{"compound": "LaYO2F2", "space_group": "P4mm, No. 99", "method": "r²SCAN", "static permittivity": 15.0}
{"compound": "purple plague (AuAl2)", "system": "-0.5% equibiaxial strain in (111)", "method": "EAM (force field)", "energy relative to the unstrained cell [meV/atom]": -1.283, "mean in-plane stress, positive in tension [GPa]": 1.593}
{"compound": "ordered PtGeTe0.5S0.5", "space_group": "P21, No. 4", "system": "external pressure of 10 GPa", "method": "PBE0-1/3+SOC", "theoretical band gap [eV]": 1.89}
{"compound": "MgZnGeO4", "space_group": "Imma, No. 74", "method": "PET-OMat-S+D3(BJ) (machine-learned potential)", "volume [Å³/atom]": 10.5}
{"compound": "Ti2Ge5C7", "space_group": "R3m", "method": "GGA-PBEsol", "energy of formation [eV/atom]": 0.28}
{"compound": "Ge6S5Se", "space_group": "P-3m1, No. 164", "method": "TASK", "theoretical band gap [eV]": 0.19}
{"compound": "NaK2Br3", "space_group": "I4/mmm", "method": "TM", "volume [Å³/atom]": 32.0}
{"compound": "CdGa2O4", "space_group": "Fd-3m", "system": "on the lattice of CdIn2O4", "method": "GGA-PBEsol", "theoretical smallest direct gap [eV]": 0.781}
{"compound": "Zr2TiNi", "space_group": "P4/mmm, No. 123", "method": "DFT-LDA", "energy of formation [eV/atom]": -0.19}
{"compound": "Zn3STe2", "space_group": "C222", "method": "HSE", "energy of formation [eV/atom]": -0.51}
{"compound": "magnetite (Fe3O4)", "system": "+1.5% strain applied along the [001] axis", "method": "HSE", "density of states within about 0.4 eV of the Fermi level [states/eV per atom]": 0.186, "spin polarisation near the Fermi level [%]": -100, "largest spin moment on one atom [μB]": 4.008, "energy relative to the unstrained cell [meV/atom]": 0.653, "uniaxial stress, positive in tension [GPa]": 2.116, "measured": "unstrained Fe3O4 (Fd-3m): ordered moment = 4 μB (powder, for Fe, 298 K, A (tetrahedral) site, room temperature uncertain)"}
{"compound": "Y2RuFeZn", "space_group": "Imm2, No. 44", "method": "r²SCAN+rVV10", "energy of formation [eV/atom]": -0.21}
{"compound": "SrCuTeF", "space_group": "P4/nmm, No. 129", "system": "+2.4% strain applied along the [100] axis", "method": "r²SCAN+SOC", "theoretical band gap [eV]": 1.54}
{"compound": "Pd2B", "space_group": "I4/mcm", "method": "r²SCAN", "density [g/cm³]": 10.55, "mean distance to the nearest neighbour [Å]": 2.327, "lattice constant a [Å]": 5.386, "lattice constant c [Å]": 4.854, "mean distance from the Pd site to its 15 nearest neighbours [Å]": 2.727, "measured": "Pd2B (orthorhombic, Pnnm): density = 9.93 g/cm³ (theoretical density)"}
{"compound": "SrLaAgAl", "space_group": "F-43m, No. 216", "method": "vdW-DF-cx", "density of states within about 0.2 eV of the Fermi level [states/eV per atom]": 0.722, "mean Fermi velocity [10⁵ m/s]": 4.147}
{"compound": "LaInSe2", "space_group": "R-3m", "method": "PET-OMat-S (machine-learned potential)", "energy of formation [eV/atom]": -1.37}
{"compound": "ScZn2SbS6", "space_group": "R3, No. 146", "method": "DFT-LDA", "remark": "doubtful: it includes the strain energy of another functional's geometry", "energy of formation [eV/atom]": -0.83}
{"compound": "Pt2ZrS4Te2", "space_group": "P3m1, No. 156", "system": "lattice parameters set to Hf2ZrS4Te2 values", "method": "rVV10", "remark": "without LO-TO splitting", "top optical phonon [cm-1]": 298}
{"compound": "Ag2PbGeS2Se2", "space_group": "C2, No. 5", "method": "GGA-PBEsol", "remark": "doubtful", "mean electronic relative permittivity": 11.06, "long-wavelength refractive index (mean over directions)": 3.325}
{"compound": "Ti6AgGa", "space_group": "P-6m2", "method": "GGA-PBEsol", "energy of formation [eV/atom]": -0.13}
{"compound": "CdRh2In", "space_group": "Fm-3m, No. 225", "method": "r²SCAN", "volume [Å³/atom]": 16.3}
{"compound": "ordered GaSb0.125P0.875", "space_group": "F-43m, No. 216", "method": "GGA-PBEsol", "highest zone-centre vibration of the computed cell [cm⁻¹]": 355.7, "energy of mixing from GaP and GaSb in the F-43m structure [meV/atom]": 38.72}
{"compound": "BaSr2Al3Sn3H3", "space_group": "R3, No. 146", "method": "GGA-PBEsol", "volume [Å³/atom]": 22.1}
{"compound": "Mg2PbSiSb4", "space_group": "I-4, No. 82", "system": "+0.8% equibiaxial strain in (001)", "method": "r²SCAN", "lattice constant a [Å]": 6.543, "lattice constant c [Å]": 12.49, "density [g/cm³]": 4.787, "mean distance to the nearest neighbour [Å]": 2.693, "shortest distance from Si to its first shell of neighbours [Å]": 2.590, "longest distance from Si to its first shell of neighbours [Å]": 2.590}
{"compound": "KClF2", "space_group": "R-3m, No. 166", "method": "SevenNet-l3i5 (machine-learned potential)", "shear modulus (Hill average) [GPa]": 5.73, "Young's modulus (Hill average) [GPa]": 15.75, "elastic constant C11 [GPa]": 35.72, "elastic constant C12 [GPa]": 12.73, "elastic constant C13 [GPa]": 14.14, "elastic constant C33 [GPa]": 33.47}
{"compound": "Mg5HgSe4Te2", "space_group": "P3m1, No. 156", "method": "r²SCAN", "volume [Å³/atom]": 29.1}
{"compound": "SrMg2N2", "space_group": "P-3m1, No. 164", "system": "-0.75% strain applied along the [1-100] axis", "method": "OFR2", "energy relative to the unstrained cell [meV/atom]": 0.451, "uniaxial stress, positive in tension [GPa]": -1.335}
{"compound": "MoAl", "space_group": "Fd-3m, No. 227", "method": "r²SCAN", "remark": "doubtful", "mean Fermi velocity [10⁵ m/s]": 4.580}
{"compound": "Cu2SiS3", "space_group": "Imm2", "system": "-2.25% biaxial strain in the (010) plane", "method": "GGA-PBEsol", "theoretical smallest direct gap [eV]": 0.355, "measured": "unstrained Cu2SiS3 (Cc): band gap = 2.56 eV (powder)"}
{"compound": "MgTe", "space_group": "F-43m", "system": "+1% uniaxial strain along [001]", "method": "evGW@r²SCAN", "theoretical band gap [eV]": 4.40, "measured": "unstrained MgTe (F-43m): band gap = 3.67 eV (2 K)"}
{"compound": "HfZrCN", "space_group": "I41md, No. 109", "method": "GGA-PBEsol", "phonon-limited resistivity at 300 K [μΩ cm]": 11.9}
{"compound": "Rh3PtAl4", "space_group": "Pmmm, No. 47", "system": "external pressure of 3 GPa", "method": "HSE", "density of states within about 0.2 eV of the Fermi level [states/eV per atom]": 0.177}